DFT results

Ag2CdO4 in I41/amd
functional: r2SCANh
ε$_s$: 11.5

KCaBO$_3$ in C2/c, monoclinic
functional: r2SCAN0
ε$_s$: 8.1

tetragonal LiBO$_2$
functional: HSE06 hybrid DFT
ε$_s$: 7.5

Rb$_2$TeS$_4$ in C2/m, monoclinic
functional: r2SCANh
ε$_s$: 17.3

CaLaMgTaO6 in Pc
functional: r2SCANh
ε$_s$: 23.2

Ca3WO6 in P21/c
functional: HSE06 hybrid DFT
ε$_s$: 26.4
lab value: static permittivity 15.3 (polycrystal, microwave dielectric measurement)

BiScO$_4$ in I4$_1$md, tetragonal
functional: r2SCANh
ε$_s$: 16.5

NaAuF$_4$ in I4/mcm, tetragonal
functional: PBE0
ε$_s$: 5.4

CaThNb$_2$O$_8$ in C2, monoclinic
functional: HSE06 hybrid DFT
ε$_s$: 22.1

Cu$_2$MoO$_5$ in C2/m, monoclinic
functional: HSE06 hybrid DFT
ε$_s$: 8.7

Ag2MnGeSe4 in I-4
functional: r2SCAN, with PBEsol+U's ε∞
ε$_s$: 12.4

CaSc$_2$O$_4$ in Cmcm, orthorhombic
functional: PBE0
ε$_s$: 19.6

garnet-type Ca$_3$In$_2$Si$_3$O$_{12}$
functional: r2SCANh
ε$_s$: 9.3

HgSn(BO$_3$)$_2$ in R$\bar{3}$, rhombohedral
functional: r2SCANh
ε$_s$: 10.5

double perovskite Sr$_2$CaTeO$_6$
functional: r2SCANh
ε$_s$: 12.7

orthorhombic LuGaO$_3$
functional: HSE06 hybrid DFT
ε$_s$: 19.3

AgAl3As2Te2 in Cm
functional: r2SCAN meta-GGA
ε$_s$: 10.6

chalcopyrite CdSiAs$_2$
functional: r2SCANh
ε$_s$: 12.9

ZrWO$_4$ in P2/c, monoclinic
functional: r2SCAN+U, with HSE06's ε∞
ε$_s$: 21.6

ZnAl$_2$GeN$_4$ in I$\bar{4}$2m, tetragonal
functional: r2SCANh
ε$_s$: 8.6

Fe$_5$(PO$_4$)$_4$ in P$\bar{1}$, triclinic
functional: r2SCAN+U, with PBEsol+U's ε∞
ε$_s$: 9.1

SrMo$_3$O$_{10}$ in P2$_1$/c, monoclinic
functional: r2SCANh
ε$_s$: 25.1

rosiaite-type SrSb$_2$O$_6$
functional: r2SCANh
ε$_s$: 8.4

Ba$_3$Al$_3$N$_5$ in P$\bar{1}$, triclinic
functional: r2SCAN meta-GGA
ε$_s$: 17.8

jadeite (NaAlSi$_2$O$_6$)
functional: r2SCAN meta-GGA
ε$_s$: 7.1
lab value: static permittivity 10 (jadeite, 298 K)

ordered In$_{0.875}$Al$_{0.125}$As in F$\bar{4}$3m, cubic
functional: r2SCAN+rVV10
ε$_s$: 14.7

SrMg$_2$N$_2$ in P$\bar{3}$m1, trigonal
functional: r2SCANh
ε$_s$: 15.2

BiScO3 in R3c
functional: r2SCAN meta-GGA
ε$_s$: 35.1

La$_4$Ti$_5$Te$_3$O$_{24}$ in P1, triclinic
functional: r2SCANh
ε$_s$: 22.2

Ca2LaRuO6 in Pc
functional: r2SCAN, with HSE06's ε∞
ε$_s$: 21.2

LiGaSi$_2$Se$_6$ in Cc, monoclinic
functional: HSEsol
ε$_s$: 8.3

Sr$_5$Nb$_3$O$_{13}$ in P6$_3$/m, hexagonal
functional: r2SCAN, with HSE06's ε∞
ε$_s$: 9.5